Calculated properties

[DFT-PBEsol] Ba2 O6 Sc1 Ta1 (Pmm2, no. 25): calculated band gap = 1.18 eV; vs lab value: Ba2 O6 Sc1 Ta1 (Fm-3m): band gap 4.66 eV (powder, diffuse reflectance)
[DFT-HSE06] Cu3 Mg2 O6 Sb1 (R-3c, no. 167), biaxially strained by -1.6% in the (10-10) plane: calculated band gap = 2.63 eV
[DFT-HSE06] Cu2ZnGeSTe3 (Cm), -2.4% biaxial strain in the (001) plane (remark: doubtful): calculated band gap = 0.48 eV
[TPSS] In1 Rh1 (C2/m, no. 12): calculated band gap = 0.00 eV
[DFT-r2SCAN] In5GaSb5As (P3m1), -0.75% biaxial strain in the (0001) plane: calculated band gap = 0.00 eV
[HSE06+D3(BJ)] Cl6 O1 S1 Ti1 (P-1, no. 2), biaxially strained by -1% in the (001) plane: calculated band gap = 3.66 eV
[DFT-HSE06] Be2 Bi4 Pb1 Sn1 (I-4, no. 82): calculated band gap = 0.00 eV
[DFT-r2SCAN] Fe1 Mn5 (Cm, no. 8), biaxially strained by +0.8% in the (100) plane: calculated band gap = 0.00 eV
[DFT-HSE06] C1 Ru1 Ta2 (P6_3/mmc, no. 194), pressurized to 15 GPa: calculated band gap = 0.00 eV
[DFT (LDA)] Ag1 Au5 Bi2 Ga2 (P3m1, no. 156): calculated band gap = 0.00 eV
[r²SCANh] Hg3 S1 Te3 Zn1 (R3m, no. 160), strained +3.6% in shear between [11-20] and [0001]: calculated band gap = 0.56 eV
[DFT-HSE06] Fe2 Ni4 S3 Se1 (Cm, no. 8) (remark: doubtful: the run may have ended in a false, metastable or unconverged electronic or spin state): calculated band gap = 0.00 eV
[DFT-HSE06] ZrPdSi (Pnma), +3% biaxial strain in the (001) plane: calculated band gap = 0.00 eV
[r²SCANh] Al1 In5 Sb6 (Pm, no. 6): calculated band gap = 0.73 eV
[HSEsol] RhGe2 (Fm-3m): calculated band gap = 0.00 eV
[DFT-HSE06] Al6 C3 N2 (R-3m, no. 166), -1% [1-100] uniaxial strain: calculated band gap = 0.19 eV
[TM] Y3GeC (Pm-3m): calculated band gap = 0.00 eV
[HSE12s] Al2 Ta1 Zn1 (P4/mmm, no. 123): calculated band gap = 0.00 eV
[HSE06@PBE] Ca2GaTaO6 (I4/m): calculated band gap = 6.19 eV
[DFT-HSE06] Ba1 O6 Ru1 Sb1 (P312, no. 149): calculated band gap = 1.94 eV
[DD-r²SCANH] SrTiO3 (STO) (Amm2, no. 38): calculated band gap = 3.70 eV; vs lab value: SrTiO3 (cubic perovskite, Pm-3m): band gap 3.3 eV (indirect, approximate)
[DFT-HSE06] K2InBiI6 (R3): calculated band gap = 1.88 eV
[DFT-HSE06] In1 Rh3 Zn2 (P4/mmm, no. 123): calculated band gap = 0.00 eV
[GW (G0W0@HSE06)] Cd1 O7 Si2 Zr1 (C2, no. 5): calculated band gap = 6.38 eV
[DFT-HSE06] Sr2Y2O4IBr (P4mm): calculated band gap = 3.81 eV
[DFT-HSE06] Ga3 Zn1 (P4/mmm, no. 123), +1.5% [110] uniaxial strain: calculated band gap = 0.00 eV
[PBEsol+DMFT] BaPdS2O (Cmcm): calculated band gap = 0.00 eV
[GLLB-SC] TiO2 (titania) (P3_121, no. 152): calculated band gap = 5.90 eV; vs lab value: TiO2 (phase not stated): band gap 3.05 eV (at T above 800 K)
[rVV10] C10H6O6 (C2/c, no. 15), pressurized to 6 GPa: calculated band gap = 1.90 eV
[DFT-HSE06] Lu1 N2 Y1 (P-3m1, no. 164), pressurized to 8 GPa: calculated band gap = 0.87 eV
[DFT-PBEsol] Pt6Cu2Zn (Fmmm), on the lattice of Au6Cu2Zn: calculated band gap = 0.00 eV
[r²SCANh] CuTlS2 (P-4m2) (remark: doubtful: the k-points may have missed a band edge, or a crossing of bands): calculated band gap = 0.27 eV